C6H11NO (C2/c): theory against experiment

Volume
- calculated, r²SCAN+rVV10: 8.02 Å³/atom
- expt.: 8.73 Å³/atom (diffraction)